{"compound": "perovskite O3RhSr", "space_group": "Pnma", "method": "r²SCAN", "net magnetic moment μ [μB/atom]": 0.20}
{"compound": "AsK7Te2", "space_group": "P63/mmc", "method": "GGA-PBE", "ΔEf [eV atom⁻¹]": -0.74}
{"compound": "Al2BiGdO6", "space_group": "R3", "method": "r²SCAN", "volumetric mass density [g/cm^3]": 8.09, "E_compound − E_competing phases [meV atom⁻¹]": 48, "atomization energy per atom [eV atom⁻¹]": 5.95}
{"compound": "AsCsMn2S", "space_group": "Cmcm", "method": "r²SCAN", "ΔEf [eV atom⁻¹]": -0.97}
{"compound": "CdO3Po", "space_group": "Pna21", "method": "GGA-PBEsol", "net magnetic moment μ [μB/atom]": 0.00}
{"compound": "BaSrNi2O4", "space_group": "C2/m", "method": "r²SCAN", "volumetric mass density [g/cm^3]": 5.53, "E_compound − E_competing phases [meV atom⁻¹]": 259, "atomization energy per atom [eV atom⁻¹]": 4.88}
{"compound": "MnS2Zn", "space_group": "P-4m2", "method": "r²SCAN", "ΔEf [eV atom⁻¹]": -1.04}
{"compound": "AsFMn2", "space_group": "P4/mmm", "method": "r²SCAN", "ΔEf [eV atom⁻¹]": -1.16}
{"compound": "MgP2Sn", "space_group": "Cc", "method": "r2SCANh", "net magnetic moment μ [μB/atom]": 0.00}
{"compound": "TiMo2Sn", "space_group": "Ama2", "system": "no spin", "method": "r²SCAN", "shear modulus [GPa]": 90, "modulus of elasticity in tension [GPa]": 235}
{"compound": "Br2Cu2La3", "space_group": "P-6m2", "method": "r²SCAN", "volumetric mass density [g/cm^3]": 6.16, "E_compound − E_competing phases [meV atom⁻¹]": 42, "atomization energy per atom [eV atom⁻¹]": 4.15, "density of states at the Fermi level [per eV per atom]": 0.65}
{"compound": "WMoNi4Ir2", "space_group": "P4/mmm", "method": "r²SCAN", "volume per atom [A^3/atom]": 12.7}
{"compound": "Hg2S4Sn", "space_group": "I-4", "method": "G0W0 with spin-orbit coupling", "theoretical VBM–CBM gap [eV]": 1.76}
{"compound": "AsAuBa2", "space_group": "Fm-3m", "method": "the RPA on formation and cohesion (on PBEsol's orbitals)", "remark": "from grey As", "compound formation energy from RPA total energies [eV atom⁻¹]": -1.09}
{"compound": "Fe2O3", "space_group": "Pnnm", "system": "transition: Néel", "observed": "Fe2O3 (α, R-3c): Néel temperature 948 K (weak ferromagnetism)", "method": "PBE+U linear response, Monte Carlo", "Néel point calculated by the linear-response method [K]": 727}
{"compound": "CsF5Pd", "space_group": "P-1", "method": "r2SCAN+rVV10", "shear modulus [GPa]": 11, "modulus of elasticity in tension [GPa]": 29}
{"compound": "F5Li2Mn", "space_group": "C2/c", "method": "a test of r2SCAN's magnetic order (no splitting calculated)", "HSE06 mean altermagnetic band splitting [eV]": 0.000}
{"compound": "AlF5Sr", "space_group": "P212121", "observed": "AlF5Sr (P21/c): volume 12.76 Å³/atom (295 K, diffraction)", "method": "r²SCAN", "volume per atom [A^3/atom]": 12.2}
{"compound": "beta-HfIN", "method": "r2SCAN+rVV10", "ΔEf [eV atom⁻¹]": -1.64}
{"compound": "Au7K4Sn2", "space_group": "R-3m", "method": "r²SCAN", "volumetric mass density [g/cm^3]": 7.63, "E_compound − E_competing phases [meV atom⁻¹]": 12, "atomization energy per atom [eV atom⁻¹]": 2.97, "density of states at the Fermi level [per eV per atom]": 0.29}
{"compound": "BiO3Rb", "space_group": "Pm-3m", "method": "r²SCAN", "volumetric mass density [g/cm^3]": 7.43, "E_compound − E_competing phases [meV atom⁻¹]": 86, "atomization energy per atom [eV atom⁻¹]": 3.49, "density of states at the Fermi level [per eV per atom]": 0.45}
{"compound": "CaCoF6", "space_group": "R-3", "method": "r2SCAN+U", "ΔEf [eV atom⁻¹]": -2.70}
{"compound": "Cr2O13Ta4", "space_group": "C2/m", "method": "GGA-PBE", "theoretical VBM–CBM gap [eV]": 1.24}
{"compound": "As3KNi3Zn", "space_group": "Cmcm", "system": "no spin", "method": "r2SCAN+rVV10", "volumetric mass density [g/cm^3]": 6.33, "atomization energy per atom [eV atom⁻¹]": 3.60, "density of states at the Fermi level [per eV per atom]": 0.414}
{"compound": "Ba3Rh9Zn2In4", "space_group": "Cmmm", "method": "r²SCAN", "volumetric mass density [g/cm^3]": 8.82, "E_compound − E_competing phases [meV atom⁻¹]": -2, "atomization energy per atom [eV atom⁻¹]": 4.17, "density of states at the Fermi level [per eV per atom]": 0.50}
{"compound": "K2FeBeH6", "space_group": "P-3m1", "system": "no spin", "method": "r²SCAN", "volume per atom [A^3/atom]": 11.2}
{"compound": "YSeCl7", "space_group": "R3", "method": "r2SCAN+D4", "net magnetic moment μ [μB/atom]": 0.00}
{"compound": "monoclinic GaTe", "observed": "band gap 1.8 eV (layered, 0 K)", "method": "HSE", "theoretical minimum direct band gap [eV]": 1.74}
{"compound": "PbHgF4", "space_group": "Pmc21", "method": "optB86b-vdW", "ΔEf [eV atom⁻¹]": -1.98}
{"compound": "half-Heusler RhSnTa", "method": "r²SCAN", "volumetric mass density [g/cm^3]": 11.47, "E_compound − E_competing phases [meV atom⁻¹]": -112, "atomization energy per atom [eV atom⁻¹]": 6.08}
{"compound": "full-Heusler AuBa2Sb", "method": "r²SCAN", "volumetric mass density [g/cm^3]": 6.97, "E_compound − E_competing phases [meV atom⁻¹]": 3, "atomization energy per atom [eV atom⁻¹]": 3.63}
{"compound": "CsFeO2", "space_group": "Ima2", "method": "r2SCAN+U", "E_compound − E_competing phases [meV atom⁻¹]": -107}